Ba2N2H [C2/c] by DFT-LDA -> mean density of states in a window of roughly ±0.2 eV centred on E_F 0.431 states/eV per atom
trigonal In4GaAlN6 [P3m1] by PET-OMAD-S+D3(BJ) (machine-learned potential) -> B_0 152 GPa
rock salt TiN [Fm-3m] by GGA-PBEsol -> mean atomic volume 9 Å^3/atom; vs experiment: volume = 9.51 Å³/atom (diffraction)
orthorhombic Sr2IrNi2 [Immm] by GGA-PBEsol -> longitudinal sound speed in the polycrystalline material 3.808 km s⁻¹, transverse wave speed c_T in a polycrystalline solid 2.070 km s⁻¹, θ_D from elastic constants 252.9 K
tetragonal RbNaCdS2 [I-4m2] by PET-OMat-S (machine-learned potential) -> lowest q = 0 optical phonon frequency ν_opt (minus sign if imaginary) 27.76 cm⁻¹
monoclinic ordered Cu2Si0.5Ge0.5S3 [Cm] by HSE -> computed energy band gap 0.8 eV
rhombohedral Bi6WO12 [R-3] by r²SCAN+D3(BJ) -> average high-frequency dielectric constant 6.026, directionally averaged long-wavelength refractive index 2.455, Δn (n_e − n_o) 0.010
CSi9 [I-4] by HSE -> computed E_g (direct) 1.688 eV